Computed values

According to HSE06, RuBa₃NaO₆ (R3̄c) has a calculated E_gap of 2.93 eV. According to HSE06, Pb3TiO5 (P21) has a calculated E_gap of 3.60 eV. According to HSE06, BeLi₂SiS₄ (Pc) has a calculated E_gap of 4.71 eV. At the r2SCAN+rVV10 level, Ca2BiF (P4/nmm) shows a calculated E_gap of 1.04 eV. According to PBE0, gamma-ZrNa₂F₆ has a calculated E_gap of 9.68 eV. According to r2SCAN+rVV10, GaCu₂BSe₄ (I4̄) has a calculated E_gap of 1.31 eV. At the an optimally tuned hybrid with spin-orbit coupling level, BaGa(BO3)F2 (P-62c) shows a calculated E_gap of 8.93 eV. At the r2SCAN0 level, Ca₂GeO₄ (Cmc2₁) shows a calculated E_gap of 6.46 eV. According to HSEsol, Nb₂Bi₂SrO₉ (Cmc2₁) has a calculated E_gap of 3.56 eV. As measured, it has a band gap of 3.43 eV (orthorhombic). At the HSE06 level, CrSI (Pmmn) shows a calculated E_gap of 1.36 eV. According to HSE06, La3WO7 (Pnma) has a calculated E_gap of 1.51 eV. At the HSE06 level, SnAlCuS₄ (P4₁22) shows a calculated E_gap of 1.77 eV. At the r2SCAN level, NbScO₄ (Cmcm) shows a calculated E_gap of 2.75 eV. In the lab, NbScO4 (monoclinic wolframite-type, P2/c) shows a band gap of 4.8 eV (powder, UV-vis diffuse reflectance). At the HSE06 level, Sc2Te3 (Immm) shows a calculated E_gap of 0.67 eV. At the HSE06 level, La₂Si₂O₇ (C2/m) shows a calculated E_gap of 6.22 eV. At the r2SCAN level, BeCa₂N₂ (P2₁/c) shows a calculated E_gap of 2.38 eV. At the r2SCAN+rVV10 level, Cd₈Li₃ (R3̄m) shows a calculated E_gap of 0.00 eV. At the HSE06 level, La2Pt2O7 (Fd-3m) shows a calculated E_gap of 2.51 eV. At the HSE06 level, Ga₂SrS₄ (Cccm) shows a calculated E_gap of 3.85 eV. In experiments on Ga2SrS4 (orthorhombic layered, Fddd), the band gap is 3.93 eV (powder, UV-vis-NIR diffuse reflectance). According to HSEsol, zinc-blende ZnS (F-43m) has a calculated E_gap of 3.29 eV. In the lab, ZnS (F-43m) shows a band gap of 3.6 eV (β, 0 K). According to HSE06, Ga7AlP8 (F-43m) has a calculated E_gap of 2.26 eV. At the r2SCAN level, cubic ZrCaF₆ shows a calculated E_gap of 7.70 eV. According to DD-RSH-CAM with spin-orbit coupling, AgCdGaTe3 (Cc) has a calculated E_gap of 1.23 eV. At the r2SCAN level, Ba₉Ge₄O (I4/m) shows a calculated E_gap of 0.31 eV. According to HSE06, MnY₄Se₇ (Cm) has a calculated E_gap of 1.39 eV. At the DD-RSH-CAM with spin-orbit coupling level, Cs₂SiSe₄ (C2/m) shows a calculated E_gap of 3.84 eV. According to r2SCAN, Bi₂CaBa₂ (Pnma) has a calculated E_gap of 0.52 eV. According to r2SCAN, IrNa₂Cs₂O₄ (C2/m) has a calculated E_gap of 0.90 eV. According to an optimally tuned hybrid with spin-orbit coupling, PbSr₂O₄ (Pbam) has a calculated E_gap of 3.11 eV. When it is measured, the band gap is 1.75 eV (orthorhombic Pbam, powder, 300 K, UV-Vis diffuse reflectance). According to HSE06, Cr₂BaO₄ (Pmmn) has a calculated E_gap of 3.77 eV. At the r2SCAN level, Al3S4 (Fd-3m) shows a calculated E_gap of 0.00 eV. According to r2SCAN+rVV10, Pd₇Te (Fm3̄m) has a calculated E_gap of 0.00 eV.